Crystal	Symmetry	Case	Functional	Remark	Result	experiment
La2LuAlO6	C2/m, monoclinic	-	PBEsol	-	atomic volume 12.6 A^3/atom	-
GeSb2Se2Te2	R3m	S substituting for Se (6-fold site), 1 in 8	r2SCAN+rVV10	-	lattice constant a 4.117 Å; average bond length at the dopant site (6 nearest neighbors) 2.971 Å; per-atom volume change ΔV/V0 -0.565 %	-
InGa2PSb2	P3m1, trigonal	(11-20) surface plane, slab thickness = 4.3 Å	PBE	-	ionisation energy 5.11 eV	-
LiSc	P4/nmm, tetragonal	(100) surface plane, slab thickness = 9.6 Å	PBEsol	-	near-Fermi-level density of states (DOS, window half-width ≈ 0.2 eV) 1.355 states/eV per atom	-
Zr6NiTe2	P-62m, hexagonal	Hf at the Zr position (HfZr) (14-fold site), doped with 16.7% hafnium	LDA	-	lattice constant a 7.573 Å; cell parameter along the c axis 3.632 Å; per-atom volume change ΔV/V0 -0.646 %	-
Al4SnO8	C2/m, monoclinic	neutral vacancy on the Al sublattice (VAl) (4-fold site), supercell of 39 atoms	r2SCAN+D3(BJ)	-	computed largest spacing between adjacent energy levels near the Fermi level 3.263 eV; computed E_gap (HOMO-LUMO) 0.675 eV	-
zinc germanium dinitride (ZnGeN2)	R3m, rhombohedral	(11-20) surface plane, slab thickness = 9.7 Å	HSE06+D3(BJ)	-	computed energy band gap 1.20 eV	ZnGeN2 (Pna21): band gap 3.4 eV (vapor-liquid-solid grown, photoluminescence)
NbTiO4	I-4m2, tetragonal	(100) surface plane, slab thickness = 7.9 Å	PBE	doubtful	near-Fermi-level density of states (DOS, window half-width ≈ 0.2 eV) 0.273 states/eV per atom	-
strontium dihydride (SrH2)	-	slab cut parallel to the (001) plane, approximately 14 Å thick, with Cl on the outermost H sites	PBE+D3(BJ)	-	computed smallest direct gap 3.559 eV	-
CuZn	R-3m	-	PBEsol	-	atomic volume 12.4 A^3/atom	CuZn (Pm-3m): volume 12.77 Å³/atom (diffraction)
GaAlNAs	P3m1	(11-20) surface, 7.2 Å film	MACE-MPA-0 (machine-learned potential)	-	specific surface energy 0.24 J m-2	-
rock-salt lithium chloride	Fm-3m, cubic	(110) surface plane, slab thickness = 3.6 Å	PBE	-	computed energy band gap 5.23 eV	bulk LiCl (rock-salt, Fm-3m): band gap 9.5 eV (approximate)
SiCO4	-	(010) film, about 8 Å thick (on the ordered crystal's own axes)	rVV10	-	computed energy band gap 5.47 eV	-
ordered Mg0.5Zn0.5O	Cm, monoclinic	(010) surface plane, slab thickness = 8.2 Å	PBE	-	EA 3.54 eV	-
hexagonal diamond elemental silicon	-	(11-20) surface plane, H-capped slab of thickness 7.7 Å	PBE	doubtful: it includes the strain energy of another functional's geometry	surface formation energy with respect to the bulk and H2 molecules 0.157 J m-2	-
WMoS3Se	P3m1, trigonal	neutral antisite S on the Mo sublattice (SMo) (next to 6 S), supercell of 36 atoms	LDA	-	computed E_gap (HOMO-LUMO) 0.000 eV	-